Simulation summary

Formula; Space group; Theory; Remark; Result; experiment
TbMnSi; Pnma, orthorhombic; DFT (r2SCAN); 4f moments left out; "maximum atomic magnetic moment μ_max 3.65 μ_B; magnetic polarization J 0.00 T; unsigned degree of spin polarisation at E_F 0.00 %; energy gain of the FM state over the most stable alternative spin configuration -143 meV per magnetic atom"; ordered moment 8.63 μB (for Tb, at 2 K, by neutron diffraction, on a powder)
Hf3SiO8; P-43m, cubic; r²SCAN+rVV10; -; volume per atom 10.3 A^3/atom; -